compound; symmetry; case; experiment; theory; remark; maximum zone-center phonon frequency (no LO-TO splitting) [cm^-1]
BeTe; F-43m; +3.38% shear strain between [110] and [001]; BeTe (F-43m): highest zone-centre phonon 461 cm⁻¹ (film, Raman scattering); PBEsol; without LO-TO splitting; 481
ZrTiPt2Si2; P-4m2; -2.4% biaxial strain in the (100) plane; -; r2SCAN+D3(BJ); without LO-TO splitting; 390